First-principles data

Ge2SnSiO8 [Pmmm], +1% uniaxial strain along [001] by r2SCAN meta-GGA => unit cell dimension a 2.908 Å, cell parameter along the b axis 6.256 Å, cell length c 6.424 Å, ρ_calc 5.968 g/cm^3, average nearest-neighbor distance ⟨dNN⟩ 1.859 Å, shortest O nearest-neighbour distance 1.754 Å
Cu2HgPbSe2Te2 [#5], uniaxially strained by -1% along [001] by r2SCAN meta-GGA => unit cell dimension a 13.61 Å, cell parameter along the b axis 6.124 Å, cell length c 6.036 Å, ρ_calc 6.976 g/cm^3, average nearest-neighbor distance ⟨dNN⟩ 2.533 Å, shortest Te nearest-neighbour distance 2.583 Å
C18H4Cl4As4S4 [P-1] by r2SCAN+D3(BJ) => unit cell dimension a 7.145 Å, cell parameter along the b axis 8.601 Å, cell length c 9.891 Å, ρ_calc 2.422 g/cm^3, average nearest-neighbor distance ⟨dNN⟩ 1.455 Å, shortest C nearest-neighbour distance 1.082 Å
MgTiAg4 [Cmmm], +0.75% uniaxial strain along [100] by r2SCAN meta-GGA => unit cell dimension a 4.842 Å, cell parameter along the b axis 8.813 Å, cell length c 4.832 Å, ρ_calc 8.112 g/cm^3, average nearest-neighbor distance ⟨dNN⟩ 2.816 Å, shortest Ag nearest-neighbour distance 2.811 Å
Sn3Pb3S2Te4 [#6], uniaxially strained by -0.5% along [100] by HSE06 hybrid DFT => unit cell dimension a 7.629 Å, cell parameter along the b axis 4.418 Å, cell length c 11.09 Å, ρ_calc 6.897 g/cm^3, average nearest-neighbor distance ⟨dNN⟩ 2.906 Å, shortest Sn nearest-neighbour distance 2.677 Å
CoGaGe [#62] by r2SCAN meta-GGA => unit cell dimension a 7.768 Å, cell parameter along the b axis 3.978 Å, cell length c 5.574 Å, ρ_calc 7.762 g/cm^3, average nearest-neighbor distance ⟨dNN⟩ 2.382 Å, shortest Co nearest-neighbour distance 2.371 Å
MoCoSi [#216] by GGA-PBEsol => unit cell dimension a 5.491 Å, ρ_calc 7.342 g/cm^3, average nearest-neighbor distance ⟨dNN⟩ 2.377 Å
β-Li3TaO4 [#15], at a pressure of 10 GPa by r2SCAN meta-GGA => unit cell dimension a 8.231 Å, cell parameter along the b axis 8.249 Å, cell length c 9.094 Å, ρ_calc 6.434 g/cm^3, average nearest-neighbor distance ⟨dNN⟩ 1.943 Å, shortest O nearest-neighbour distance 1.872 Å; vs lab value: Li3TaO4 (C2/c): a = 8.508, b = 8.516, c = 9.338 Å (diffraction, on the paper's own axes)